Computed values

Task: estimate the r²SCAN result for GeNi6Ga in P4/mmm.
Answer: formation energy -0.3 eV per atom

Task: estimate the HSE result for Hf2TiSiO8 in Cmm2 (-3% (001) biaxial strain, out-of-plane dimension fixed).
Answer: calculated smallest direct gap 3.930 eV

Task: estimate the r²SCAN result for K2Ru4As3P in Amm2.
Answer: volume 21 Å³ per atom

Q: What does HSE12 give for Ba2HgSbBi in Cmc2_1?
A: The calculated band gap is 0.4 eV.

Task: estimate the GGA-PBEsol result for the magnesium tantalum nitride Mg2TaN3 in C2/c (remark: without LO-TO splitting).
Answer: highest zone-center phonon 800 cm⁻¹

Q: What does HSE give for YTlSe2 in R-3m?
A: The calculated smallest direct gap is 2.622 eV.

Q: What does PET-OMat-S (machine-learned potential) give for AlB6P7 in R3?
A: The elastic constant C44 is 106.0 GPa, the Poisson's ratio (Hill average) is 0.163, the Vickers hardness (empirical estimate) is 17.60 GPa, the longitudinal speed of sound in a polycrystal is 10.09 km/s, the transverse speed of sound in a polycrystal is 6.407 km/s and the elastic Debye temperature is 894.6 K.

Task: estimate the GGA-PBEsol result for TaIr in Pmma.
Answer: formation energy -0.6 eV per atom

Task: estimate the r²SCAN result for C7H5Br2NO2 in P-1.
Answer: calculated smallest direct gap 2.987 eV

Q: What does PET-OMat-S+D3(BJ) (machine-learned potential) give for Hf3Br2Cl4 in P3m1?
A: The volume is 22 Å³ per atom.

Q: What does HSE give for Zr3TaCr8 intermetallic in R3m?
A: The calculated band gap is 0.0 eV.

Task: estimate the r2SCAN+SOC result for the yttrium tin nitride YSn3N4 in P6_3/mmc.
Answer: formation energy -0.1 eV per atom

In the lab, unstrained SrRu2O6 (P-31m) shows a = 5.207, c = 5.222 Å (7.5 K, neutron powder diffraction).
Q: What does r²SCAN give for the strontium ruthenium oxide SrRu2O6 in P-31m (under biaxial strain of -0.75% in the (11-20) plane)?
A: The lattice constant a is 5.246 Å, the lattice constant c is 5.078 Å, the density is 5.255 g/cm³, the mean distance to the nearest neighbour is 1.995 Å, the shortest distance from Ru to its first shell of neighbours is 1.928 Å and the longest distance from Ru to its first shell of neighbours is 1.935 Å.

Task: estimate the DFT-LDA result for the indium aluminum sulfide InAlS3 in Pm-3m (remark: doubtful).
Answer: density of states within about 0.2 eV of the Fermi level 0.973 states/eV per atom

Measurements on La (Fm-3m) at ambient pressure find a volume of 37.03 Å³/atom (diffraction).
Q: What does MS2 give for body-centered cubic lanthanum (P = 2 GPa)?
A: The volume is 34 Å³ per atom.

Task: estimate the r2SCAN+rVV10 result for YRhZn4 intermetallic in F-43m.
Answer: formation energy -0.5 eV per atom

Task: estimate the SevenNet-0 (machine-learned potential) result for MnPtCoAl in F-43m.
Answer: longitudinal speed of sound in a polycrystal 4.458 km/s, transverse speed of sound in a polycrystal 1.317 km/s and elastic Debye temperature 187.9 K

Task: estimate the r2SCAN+D3(BJ) result for arsenic(III) oxide in R3m (uniaxial strain ε = -2% along [1-100]).
Answer: hole mass (harmonic mean over directions) 1.138 m_e, energy relative to the unstrained cell 2.978 meV/atom and uniaxial stress, positive in tension -2.621 GPa

Task: estimate the GGA-PBEsol result for the lanthanum platinum tin silicide LaPtSn2Si in I4mm.
Answer: bulk modulus 95 GPa

Task: estimate the r²SCAN result for stannite CZGSe (+2% (100) biaxial strain, out-of-plane dimension fixed).
Answer: energy relative to the unstrained cell 7.617 meV/atom and mean in-plane stress, positive in tension 2.677 GPa

Task: estimate the GGA-PBEsol result for AlB2-type titanium diboride (+3.6% strain along [11-20], no Poisson relaxation).
Answer: density of states within about 0.2 eV of the Fermi level 0.133 states/eV per atom, energy relative to the unstrained cell 20.34 meV/atom and uniaxial stress, positive in tension 22.07 GPa

Q: What does RS-DDH give for Zn2ScPN4 in I-4 (on the lattice of Zn2GaPN4)?
A: The calculated smallest direct gap is 4.469 eV.

Task: estimate the PET-OMAD-S (machine-learned potential) result for AlBN2 in R3m.
Answer: volume 8 Å³ per atom

Q: What does MACE-MPA-0 (machine-learned potential) give for FeHg2Al3Ga3 intermetallic in P-62m?
A: The lowest optical phonon at the zone centre (negative if imaginary) is 38.56 cm⁻¹.

Q: What does HSE give for the barium gallium niobium oxide Ba2GaNbO6 in P4/mmm?
A: The calculated band gap is 2.1 eV.

Task: estimate the r²SCAN result for SnGe12Si in R3m (P = 2 GPa).
Answer: calculated band gap 0.0 eV

As measured, unstrained YN (Fm-3m) has a band gap of 1.5 eV.
Task: estimate the QSGW result for B1 yttrium mononitride (uniaxial strain ε = +1.5% along [001]).
Answer: calculated band gap 1.4 eV

Q: What does HSE give for InAl4AsPSb3 in P1?
A: The lattice constant a is 4.239 Å, the lattice constant b is 7.308 Å, the lattice constant c is 9.499 Å, the density is 4.288 g/cm³ and the mean distance to the nearest neighbour is 2.535 Å.

Task: estimate the PET-OMat-S (machine-learned potential) result for TaRhCu2Ni2 in Imm2.
Answer: shear modulus (Hill average) 86.36 GPa, Young's modulus (Hill average) 228.3 GPa, Poisson's ratio (Hill average) 0.322, longitudinal speed of sound in a polycrystal 5.307 km/s, transverse speed of sound in a polycrystal 2.721 km/s and elastic Debye temperature 390.6 K

Q: What does SCAN give for YNiAlGa intermetallic in Cmc2_1?
A: The density of states within about 0.2 eV of the Fermi level is 0.386 states/eV per atom.

Task: estimate the MACE-MPA-0 (machine-learned potential) result for InFeRh4Al2 intermetallic in P4/mmm (remark: not the ground state).
Answer: shear modulus (Hill average) 75.26 GPa, Young's modulus (Hill average) 199.6 GPa, elastic constant C11 304.5 GPa, elastic constant C12 110.2 GPa, elastic constant C13 161.7 GPa and elastic constant C33 246.8 GPa

Task: estimate the r²SCAN result for LaTa2Fe3 intermetallic in P4/mmm ((110)-layered antiferromagnetic order).
Answer: magnetic moment 0.0 μB per atom